Calculated properties

LDA gives the (11-20) InGaNSb surface [No. 156] (7.8 Å thick) an ionisation energy of 4.64 eV.
PET-OMat-S (machine-learned potential) gives the (100) Hf2Ni2Al surface [No. 127] (3.5 Å thick) a surface energy per unit area of 2.07 J m⁻².
GGA-PBEsol gives a Ge-for-Sb substitution in hexagonal sodium antimonide (on 1 of 6 sublattice sites) a total spin magnetic moment of the cell of 1 μ_B and a maximum site-projected spin moment of 0.211 μ_B.
GGA-PBE gives In2AlN3 [No. 36] a polycrystalline shear modulus in the Voigt-Reuss-Hill approximation of 67.80 GPa, an E_VRH of 175.4 GPa, a Poisson's ratio from the Hill-averaged bulk and shear moduli of 0.294, a H_V (empirical estimate) of 10.24 GPa, a v_L (polycrystal) of 6.275 km s⁻¹ and a polycrystalline shear wave velocity of 3.392 km s⁻¹.
PET-OMAD-S+D3(BJ) (machine-learned potential) predicts that ordered SnSe0.25S1.75 [No. 156] has a ΔH_f of -0.56 eV/atom.
LDA gives a nanosheet of ZrSnSe4 [No. 10] (2 layers thick) a density of states within about 0.2 eV of the Fermi energy of 0.232 states/eV per atom.
GGA-PBEsol predicts that the (11-20) Sn3SeTe2 surface [No. 164] (6.6 Å thick) has a surface energy per unit area of 0.50 J m⁻².
GGA-PBEsol predicts that the (010) surface of Ga4Al2Sb3As3 [Cm] (12.5 Å film) has a CBM depth below vacuum of 4.18 eV.
SevenNet-l3i5 (machine-learned potential) gives the (110) B3 aluminium phosphide surface (9.7 Å thick) a surface energy per unit area of 0.87 J m⁻².
GGA-PBEsol predicts that the (10-10) surface of Al5GaN6 [P31m] (4.7 Å film) has a theoretical band gap of 1.95 eV.
r2SCAN+D3(BJ) predicts that a sheet of 10H-PbI2 [P3m1] (2 layers) has an ionisation energy of 6.60 eV.
GFN1-xTB (tight binding) predicts that Ga3AlSbPAs2 [No. 6] has a polycrystalline shear modulus in the Voigt-Reuss-Hill approximation of 29.02 GPa, an E_VRH of 75.23 GPa and a largest normal-mode wavenumber at the simulation cell's Brillouin-zone center of 365.2 cm^-1.
r2SCAN+SOC predicts that a neutral Ga interstitial in Al5GaNP2As3 [No. 8] (36-atom supercell, elemental reference states) (remark: doubtful: it includes the strain energy of another functional's geometry) has a formation energy E_f of 1.57 eV.
GGA-PBE gives a neutral missing Ta atom in TaNbVN3 [No. 156] (24-atom supercell, elemental reference states) a formation energy E_f of 3.54 eV.
LDA gives rutile vanadium dioxide a density of states within about 0.2 eV of the Fermi energy of 0.541 states/eV per atom, a spin polarisation near the Fermi level of 84.53 % and a maximum site-projected spin moment of 1.107 μ_B.
SevenNet-0+D3(BJ) (machine-learned potential) gives a nanosheet of MoW3P4Br4 a ΔH_f of -0.37 eV/atom.
GGA-PBE predicts that a Sn-for-Al substitution (next to 2 Al, 4 Cu and 4 Ru) in RuCuAl3 [No. 107] (on 1 of 15 sublattice sites) has an a of 3.202 Å, a lattice constant c of 13.95 Å, an average bond length at the dopant site (10 nearest neighbors) of 2.779 Å and a relative change in volume per atom of 2.503 %.
LDA gives a sheet of PAsO4 [Pnma] (2 layers) an ionisation energy of 9.00 eV.
HSE06@PBE gives the (10-10) WZ indium(III) phosphide surface (3.6 Å thick) a theoretical band gap of 2.33 eV. Experiment gives InP (P63mc) a band gap of 1.42 eV (nanostructure, 300 K, photoluminescence).
GGA-PBE gives the (11-20) ZrTaN2 surface [No. 187] (4.6 Å thick) an average nearest-neighbor distance of 2.046 Å, a separation of the film's two opposite outermost atomic planes of 3.016 Å and a smallest interatomic separation of 1.976 Å.
PET-OMat-S (machine-learned potential) predicts that Sn4InSb3Se10 [Pm] has a largest normal-mode wavenumber at the simulation cell's Brillouin-zone center of 176.4 cm^-1 and a ΔH_mix relative to Sn2Sb2Se5 (Cm) and Sn2In2Se5 (Cm) of 2.395 meV atom⁻¹.
GGA-PBEsol gives the neutral H interstitial in AuSn4 [No. 15] (periodic cell with 30 atoms) a max. displacement of host atoms of 0.394 Å.
r²SCAN predicts that MnPdGe [P-62m] (remark: doubtful: it includes the strain energy of another functional's geometry) has a ΔH_f of -0.40 eV/atom.
LDA gives Ti5Ga4 [No. 193] a density of states within about 0.4 eV of the Fermi energy of 1.060 states/eV per atom.